bixbyite indium(III) oxide [No. 206], F-Zn pair (F_O–Zn_In), charge +1, spin 1/2, on the In site with 6 O at a mean 2.19 Å, about C1 symmetry, nucleus: In with 6 O at 2.12 to 2.39 Å, 4.78 Å from the atom with the most spin by PBEsol on HSE06 geometries (remark: the isotropic part lacks core polarization) → ¹¹⁵In isotropic hyperfine constant -92.8 MHz, axial hyperfine parameter b for indium-115 (with A∥ = a + 2b) 1.72 MHz
rhombohedral yttrium oxyfluoride [No. 166], N atom occupying an O lattice site by HSE06 (remark: not checked against measurements) → ZPL energy for electron capture by the 0 charge state 4.14 eV, lattice reorganization energy λ (e⁻ capture, initial q = 0) 1.40 eV, average vibrational quantum for electron capture by a centre of charge 0 49 meV, HR factor S, lower limit (e⁻ capture, charge state 0) 28.6, classical barrier height Eb for radiationless electron capture at defect charge 0 1.34 eV, PL peak position for radiative electron capture by the 0 charge state 2.74 eV
Ge dangling bond (backed by two Si and one Ge) with N in place of the Ge near the interface of SiO2 on relaxed Si0.25Ge0.75(001), 1.4 Å from interface 1 on the Si0.25Ge0.75 side by HSE06 (remark: one site in one model) → net spin magnetic moment in charge state +2 0.00 μB, shortest bond length of the N atom, to Si, charge state +2 1.677 Å, IAO atomic charge of N for the defect in charge state +2 -0.95 e
wurtzite AlN with Y on 33.3% of the cation sites, (0001) film at +3% biaxial strain, one quasi-random Al32Y16N48 cell, lowest unconstrained path found for polarization reversal in 48 formula units by r2SCAN (remark: not checked against measurements) → ferroelectric switching barrier 27.8 meV per formula unit
SiH3CH3(ads) → SiH2CH3(ads) + H(ads) on Si-terminated CoSi2(111), CO-precovered at 3.6 nm⁻², surface cell area 1.12 nm² by harmonic transition-state theory on r2SCAN+rVV10//rev-vdW-DF2 (remark: the same calculation in rev-vdW-DF2 missed its lab check on clean surfaces' barriers; any barrier to entering the layer is left out) → log10 of the reactive sticking coefficient at 300 °C, neglecting site blocking by the layer -4.1
the reaction Al(Me-amd)Cl2* → Al(Me-amd)Cl* + Cl* on Al/Ru-terminated RuAl(110), Me-amd: N,N'-dimethylacetamidinate by rev-vdW-DF2 (remark: this method puts whole depositions too far uphill) → surface reaction energy ΔE, each adsorbate in its own cell -0.03 eV
short-circuited W(110)/HfO2(001)/W(110) capacitor with a polar Pca2_1 film, 8 cation planes thick, bcc W strained to fit the film, abrupt single-domain model, polarization counted from cubic fluorite, with 1/2 O removed for each outermost cation at its top interface, polarized toward the top interface by TASK on r2SCAN+rVV10 geometries (remark: the same calculation in HSE06 missed its lab check) → φBn at the interface where P points from the electrode into the film 2.19 eV, electron barrier Φe at the interface with positive bound polarization charge 1.89 eV, p-type Schottky barrier with polarisation pointing away from the interface 3.64 eV, hole Schottky barrier height with polarization pointing toward the interface 3.94 eV
oxygen transfer to the surface (MoOCl4* → MoCl4* + O*) on Si-terminated Mo3Si(110) with an initial Si adatom density of 8.9 nm⁻², surface cell area 1.35 nm² by harmonic transition-state theory on r2SCAN+rVV10//rev-vdW-DF2 (remark: the same calculation in rev-vdW-DF2 missed its lab check on clean surfaces' barriers; the surface itself rearranges; only an estimate, as no saddle converged; may be too fast, as any rise to the separated fragments isn't counted) → log10 of the reactive sticking coefficient at 300 °C 0.0
subsurface interstitial H under the Si-terminated hexagonal MoSi2(10-11) surface, 1.4 H atoms/nm², most stable site up to 2.15 Å deep by rev-vdW-DF2 → z(H) − z(top atoms of clean surface) -0.85 Å, r(H–nearest Mo) 1.95 Å, r(H–nearest Si) 1.98 Å, Bader charge on H -0.34 e
amorphous In-Ga-Zn oxide (In:Ga:Zn = 1:4:1), Ga atom (neighbours O at 1.85, 1.86, 1.86 and 1.89 Å; nearest metal Ga at 3.17 Å; 4.64 Å from the defect) at an O vacancy holding one H (charge 0; as H on metal; the missing O was bonded to 3 Ga; nearest metals Ga at 1.8 Å, Ga at 2.1 Å, Ga at 2.3 Å, Zn at 2.8 Å and Ga at 3.1 Å) by LAK on r2SCAN geometries (remark: a learned potential made the glass; this form is never the stable one in HSE06) → integrated s spin density within the atom's PAW sphere 0.007 electrons, p-projected spin density integrated over the atomic PAW sphere 0.005 electrons, d-orbital spin population in the atom's PAW sphere 0.001 electrons
4H-silicon carbide, vacancy-F pair (V_Si–F_i), at the h site of Si, total magnetic moment 1 μ_B for q = 0 and 2 μ_B for q = -1 by HSE06 (remark: the spin is unsure; may be a broken-symmetry spin state; such values missed their lab check) → spectral width of the emission at T = 0 K (e⁻ capture, initial q = 0) 0.29 eV, FWHM at 0 K of the luminescence from hole capture by a centre of charge -1 0.36 eV
B4C (boron carbide) [No. 8], P in an interstitial position, atoms exchanged with reservoirs of the pure elements by HSE06 (remark: a lower state may be missing; not checked against measurements) → ΔHf (EF = E_VBM + Eg/2) 6.61 eV, equilibrium charge state for a mid-gap Fermi level 0.00 e, formation energy (charge +3, Fermi level at VBM) 4.36 eV, formation energy (charge +1, Fermi level at VBM) 5.36 eV, formation energy (charge 0, Fermi level at VBM) 6.61 eV, formation energy (charge -1, Fermi level at VBM) 8.54 eV
an intermediate of the gas-phase reaction Hf(N(CH3)2)3Cp + Si(NH2)4 → Hf(N(CH3)2)2(NH2)Cp + Si(NH2)3(N(CH3)2), singlet, with both the old and the new bonds; second reactant: a molecular model of an amino group; surface modeled: silicon nitride by ωB97M-V//ωB97X-D3(BJ) (remark: not checked against measurements) → enthalpy at 298 K with respect to the infinitely separated reactants -45.9 kJ/mol
indium zinc oxide (amorphous, 1 In per 3 Zn), Zn atom (bonded to 4 O; 3.08 Å from the defect) at an O vacancy with one H 2.5 Å away (charge -1; as H on metal; the missing O was bonded to 1 In and 3 Zn; the metals nearest to the vacant site are Zn at 1.5 Å, Zn at 1.7 Å, In at 2.1 Å, Zn at 2.1 Å and Zn at 3.1 Å) by HSE06 on r2SCAN geometries (remark: such values missed their lab check; a learned potential made the glass; it may ionize in a larger cell; metals trap two of the electrons, and in HSE06 such forms are almost never as stable as charge +1) → ⁶⁷Zn quadrupolar coupling constant C_Q -16.8 MHz
amorphous In-Ga-Zn oxide (In:Ga:Zn = 4:1:1), O atom (bonded to 4 In; 2.88 Å from the defect) at an O vacancy holding one H (charge -1; as H on metal; the missing O was bonded to 3 In; nearest metals In at 2.0 Å, In at 2.1 Å, In at 2.3 Å, In at 3.1 Å and In at 3.3 Å) by r2SCAN (remark: not checked against measurements; a learned potential made the glass; metals trap two of the electrons, and in HSE06 such forms are almost never as stable as charge +1; includes a lasting rearrangement of the glass; without the cell's charged background, about 0.2 eV higher per unit of positive charge; with the core hole its sign may differ) → O 1s binding energy shift in the initial-state approximation, relative to the O mean in the pristine film 0.21 eV, defect-induced initial-state shift in the O 1s binding energy of the same atom 0.16 eV
clean Si(001)-2x1, P top layer, neutral Te atom on Si's site, 2.36 nm² surface cell by rev-vdW-DF2//r2SCAN+rVV10 (remark: r2SCAN+rVV10 missed its lab check) → layer-9-to-layer-2 segregation energy, negative values favour segregation -1.19 eV, E_seg, 9th → 3rd layer, between dimer rows (negative if favorable) -0.29 eV, layer-9-to-layer-3 segregation energy, beneath-dimer-row position, negative values favour segregation -0.08 eV, ΔE_seg (L9 → L4, sub-dimer-row site), <0 favourable 0.23 eV, E_seg, 9th → 6th layer (negative if favorable) -0.01 eV
amorphous In-Ga-Zn oxide (In:Ga:Zn = 5:1:6), Zn atom (bonded to 4 O; 2.79 Å from the defect) at an O vacancy with one H 2.7 Å away (charge -1; as H on metal; the missing O was bonded to 2 In and 2 Zn; the metals nearest to the vacant site are In at 1.7 Å, Zn at 1.9 Å, In at 2.0 Å, Zn at 2.7 Å and Ga at 3.6 Å) by LAK on r2SCAN geometries (remark: such values missed their lab check; a learned potential made the glass; it may ionize in a larger cell; metals trap two of the electrons, and in HSE06 such forms are almost never as stable as charge +1) → ⁶⁷Zn quadrupolar coupling constant C_Q -25.7 MHz
ScAl7N8 [Cm], interstitial Ta, an ordered alloy by DD-RSH-CAM (remark: a lower state may be missing; spin-orbit coupling matters here, and is left out; less sure for a partly filled d or f shell; a charge may not be stable; this method missed its lab check) → (-/2-) thermodynamic transition level above the valence band edge 5.70 eV, (-/2-) thermodynamic transition level below the conduction band edge 0.30 eV, (2-/3-) thermodynamic transition level above the valence band edge 5.90 eV, (2-/3-) thermodynamic transition level below the conduction band edge 0.10 eV
RhAl (rhodium aluminide) [No. 221], vacancy-mediated migration of Ni, at an Al lattice site with a paired Al vacancy, rich limits bounded by the pure elements or by spontaneously forming vacancies, no competing compounds included by r2SCAN (remark: this method missed its lab check; diffusion in real samples may be far faster) → Ea for diffusion, equilibrium cv, Rh-rich 2.75 eV, Ea for diffusion, equilibrium cv, Al-rich 4.53 eV
interstitial O near the interface of amorphous ZrO2 on amorphous Al2O3, 0.9 Å into the amorphous Al2O3 from interface 1, bonded to 2 Al + 1 Zr at charge +2, bonded to 3 Al at charge -2 by HISS (remark: one site in one model; shallow levels aren't counted; the defect moves or rebonds away from this site; its depth differs with its charge) → stable charge state at the a-ZrO2 VBM 2 e, stable defect charge for the Fermi level at the bottom of the conduction band of amorphous ZrO2 -2 e
Au (gold) [No. 225], (110) slab, 16.0 Å thick slab, stepped cut, 2.92 × 8.25 Å surface cell by r2SCAN → WF 5.01 eV [lab value: work function 5.37 eV (fcc, (110) face)]
clean AlAs(110), reaction GaCl(g) → GaCl* (adsorption of a growth species), 1.36 nm² cell by r2SCAN+rVV10 (remark: its k-points omit Γ, so the gap may be too wide) → vacuum-aligned HOMO energy of the slab before adsorption -5.81 eV, E_LUMO − E_vac of the slab before adsorption -3.96 eV, E_HOMO of the slab after adsorption, referenced to the vacuum level -5.65 eV, LUMO of the slab with the adsorbed molecule vs. vacuum -3.82 eV
indium gallium oxide (amorphous, 3 In per 1 Ga), O atom (neighbours Ga at 1.86 Å (which has 5 O), Ga at 1.87 Å (5 O), In at 2.18 Å (5 O); 3.97 Å from the defect) at interstitial H (charge -1; as H on metal; nearest metals In at 1.8 Å, In at 1.9 Å, Ga at 2.8 Å, In at 3.1 Å and In at 3.4 Å) by HSE06 on r2SCAN geometries (remark: such values missed their lab check; a learned potential made the glass; usually not the lowest form at this charge) → electric quadrupole coupling constant C_Q of the O-17 nucleus 5.71 MHz, quadrupolar asymmetry parameter ηQ 0.33
a-InGaZnO (In:Ga:Zn = 1:1:2), In atom (bonded to 5 O; 3.76 Å from the defect) at an O vacancy (charge +2; the missing O was bonded to 1 In, 1 Ga and 1 Zn; nearest metals In at 2.2 Å, Ga at 2.3 Å, Zn at 2.4 Å, Zn at 3.2 Å and Zn at 3.3 Å) by r2SCAN (remark: such values missed their lab check, which had only other elements; a learned potential made the glass) → C_Q(¹¹⁵In) 191 MHz, quadrupolar asymmetry parameter ηQ 0.64
substitutional Ge_(1−x)Mg_x (Fd-3m, x = 3.12%, [Mg] = 1.4×10²¹ cm⁻³), periodically doped with neutral impurities, r2SCAN cell parameters from before doping, excluding SOC, CB edge read at the L point by HSE06 on r2SCAN geometries (remark: this method missed its lab check) → BM shift (undoped host, RBA, same hole density p) 1.288 eV, m_opt (pristine host, rigid-band model, equal hole density) 0.357 m0, unscreened plasma energy of the undoped host in the rigid-band approximation at the same hole concentration 3.25 eV
a bilayer of α-In2Se3-type Ga2S3 (fourfold side down) sliding from AbBcA BaAcB to AbBcA CbBaC stacking, sites lettered from the bottom, anions in capitals by optB86b-vdW (remark: not checked against measurements; this method probably binds layers somewhat too strongly) → interlayer binding energy (in AbBcA BaAcB stacking) 19.86 meV/Å²
amorphous In-Zn oxide (In:Zn = 2:1), Zn atom (neighbours O at 1.91, 1.97, 2.04 and 2.06 Å; nearest metal Zn at 2.89 Å; 3.25 Å from the defect) at interstitial H (charge +1; as a hydroxyl; nearest metals Zn at 2.4 Å, In at 2.6 Å, In at 2.8 Å, In at 2.9 Å and In at 3.0 Å) by LAK ΔSCF on r2SCAN geometries (remark: not checked against measurements; a learned potential made the glass; the structure isn't a minimum in HSE06; without the cell's charged background, about 0.2 eV higher per unit of positive charge) → XPS chemical shift ΔEb of the Zn 2p level relative to its mean in the defect-free film 0.57 eV
bare Si0.5Ge0.5(100) slab with surface dimers buckled in a p(2 × 2) pattern, surface Si atom (bonded to 3 Ge, and to Cl of the adsorbate; 0.6 Å below the adsorbate-free surface's top heavy atom) beside intact adsorbed TaCl5, surface coverage 0.82 nm⁻² by HSE06 ΔSCF on r2SCAN+rVV10 geometries (remark: its lab check passed, but had no case like this; one random arrangement of the alloy; partly dissociated, with a bond stretched by over 18%) → Si 2p3/2 core ionization energy (relative to the vacuum level of the surface with no adsorbate, calibrated using one experimental peak) 104.99 eV, Si 2p3/2 core-level shift with respect to the substrate line 0.76 eV
bare GaN(10-10), ordered monolayer of the alcohol C10H5F17O (R-OH → RO* + H*, R = 1H,1H,2H,2H-perfluorodecyl, H* on a surface anion), 2.43 molecules per nm², 2 per cell by rev-vdW-DF2 (remark: this kind of calculation missed its lab check) → height of the monolayer's topmost atom above that of the uncoated surface, excluding hydrogen atoms 10.2 Å
OH-terminated α-cristobalite SiO2(101) with 4.9 OH nm⁻² as single silanols, reaction O-Zr(NEtMe)3* + NH2 → O-Zr(NEtMe)2(NMeCHMe)* + NH3 (hydrogen abstraction by a radical; following O-H* + Zr(NEtMe)4 → O-Zr(NEtMe)3* + HNEtMe; the grafted Zr is bonded to one O and one OH of the surface), 1.63 nm² supercell by transition-state theory on RPBE//r2SCAN+rVV10 (remark: not checked against measurements; depends by tenths of an eV on whether the radical is hydrogen-bonded; depends on whether the radical takes a hydrogen bond; the saddle may be that of another motion) → decadic logarithm of the rate of passage over the barrier (s⁻¹ per empty site) starting from gas at 1 Torr and 100 °C 4.6, decadic logarithm of the rate of passage over the barrier (s⁻¹ per empty site) starting from gas at 1 Torr and 200 °C 4.3, decadic logarithm of the rate of passage over the barrier (s⁻¹ per empty site) starting from gas at 1 Torr and 300 °C 4.2, decadic logarithm of the rate of passage over the barrier (s⁻¹ per empty site) starting from gas at 1 Torr and 400 °C 4.2
HfSiO4 (hafnium silicate) [No. 141], P-Ti pair (P_Si–Ti_Hf), ground-state structure at each charge state q by HSE06 (remark: the supercell may bias an open shell's anisotropy; not checked against measurements) → (+1/0) charge transition level above the VBM at -1.5% hydrostatic volume change 3.465 eV, (+1/0) charge transition level above the VBM at +1.5% hydrostatic volume change 3.247 eV, Fermi level above EV at which the stable charge state changes between +1 and 0, with -2% biaxial strain in the (001) plane 3.561 eV, Fermi level above EV at which the stable charge state changes between +1 and 0, with +2% biaxial strain in the (001) plane 3.196 eV, CTL (+1/0) from the valence band edge at -1% strain, [100] uniaxial loading, most favourable orientation 3.389 eV, CTL (+1/0) from the valence band edge at +1% strain, [100] uniaxial loading, most favourable orientation 3.303 eV
ZrO2(-111) (monoclinic, hydroxylated, bridging OH at 4.5 nm⁻²), C atom (bonded to 3 H and C; one of 2 alike) of intact adsorbed acetylacetone (enol), surface coverage 0.75 nm⁻² by PBEsol ΔSCF on r2SCAN+rVV10 geometries (remark: not checked against measurements; at best metastable, as a reacted form is lower; a bond of the surface opens) → C 1s core-level shift relative to C bonded to 3 H and C in gas-phase Hacac, averaged over 2 such atoms -1.30 eV